Calculated properties

With GGA-PBEsol, we obtain for tetragonal MoGeSi [I4mm] (-1.5% biaxial strain in the (001) plane) a volume of 13.7 Å³ per atom. With r²SCAN, we obtain for cubic germanium(II) sulfide [Fm-3m] a volume of 19.6 Å³ per atom. Experiment gives GeS (Pnma) a volume of 20.48 Å³/atom (diffraction). With PET-OMat-S (machine-learned potential), we obtain for orthorhombic AgMo [Cmmm] (+0.8% biaxial strain in the (001) plane) a volume of 16.5 Å³ per atom. Calculations on trigonal ordered Ga0.375Al0.625N [P3m1] (P3m1 order with 12% unlike pairs) with GGA-PBEsol yield a volume of 10.8 Å³ per atom. Calculations on WMoS4 [P-6m2] (+1% uniaxial strain along [11-20]) with optB88-vdW yield a volume of 18.5 Å³ per atom. Calculations on hexagonal Pt5La [P6/mmm] (+1.6% uniaxial strain along [1-100]) with r²SCAN yield a volume of 18.8 Å³ per atom. As measured, unstrained Pt5La (P6/mmm) has a volume of 18.42 Å³/atom (diffraction). With GGA-PBEsol, we obtain for Pb2SrIrO6 [Fm-3m] a volume of 15.0 Å³ per atom. With rigid-ion Morse (force field), we obtain for trigonal ZnMg2O3 [P-3m1] (-2% biaxial strain in the (0001) plane) a volume of 9.1 Å³ per atom. With GGA-PBEsol, we obtain for hexagonal Ag6CSe [P-6m2] (at 12 GPa) a volume of 15.4 Å³ per atom. Calculations on tetragonal ordered Cs0.5Rb0.5F [P4/mmm] with AM05 yield a volume of 22.2 Å³ per atom. Calculations on monoclinic SnSi6Ge7 [C2] (+1% biaxial strain in the (100) plane) with GFN1-xTB (tight binding) yield a volume of 23.9 Å³ per atom. With MACE-MPA-0 (machine-learned potential), we obtain for orthorhombic SnSO5 [Pnma] a volume of 15.9 Å³ per atom. Calculations on klockmannite CuSe [P63/mmc] (+1.6% uniaxial strain along [0001]) with PET-OMat-S (machine-learned potential) yield a volume of 20.6 Å³ per atom. In experiments on unstrained CuSe (P63/mmc), the volume is 19.31 Å³/atom (diffraction). Calculations on orthorhombic TiSO5 [Pnma] with rSCAN yield a volume of 13.6 Å³ per atom. Measurements on TiSO5 (Pnma) find a volume of 12.95 Å³/atom (298 K, diffraction). With GGA-PBEsol, we obtain for monoclinic ordered Hf0.25Ti0.75O2 [C2/m] a volume of 10.8 Å³ per atom. Calculations on tetragonal ordered Si0.5Ge0.5 [I-4m2] with GGA-PBE yield a volume of 22.1 Å³ per atom. With PET-OMAD-S (machine-learned potential), we obtain for tetragonal GaIn2Sb3 [I-4m2] a volume of 32.5 Å³ per atom. Calculations on monoclinic BiSb3SeTe5 [Cm] with PBE+D3(BJ) yield a volume of 30.6 Å³ per atom. Calculations on orthorhombic NiCoHfY [Pmc21] with GGA-PBE yield a volume of 17.8 Å³ per atom. Calculations on ScB12 [Fm-3m] (-0.75% biaxial strain in the (110) plane) with GGA-PBEsol yield a volume of 7.6 Å³ per atom. As measured, unstrained ScB12 (Fm-3m) has a volume of 7.80 Å³/atom (diffraction). Calculations on orthorhombic SnZr2GeO8 [Cmm2] with GGA-PBEsol yield a volume of 11.8 Å³ per atom. Calculations on diamond cubic elemental silicon [Fd-3m] with rev-vdW-DF2 yield a volume of 20.3 Å³ per atom. In experiments on it, the volume is 20.02 Å³/atom (300 K, diffraction). With EAM (force field), we obtain for tetragonal Au5Ag3 [I4/mmm] a volume of 16.8 Å³ per atom. With MACE-MPA-0 (machine-learned potential), we obtain for rhombohedral SiC4 [R3m] (-2% biaxial strain in the (0001) plane) a volume of 7.3 Å³ per atom.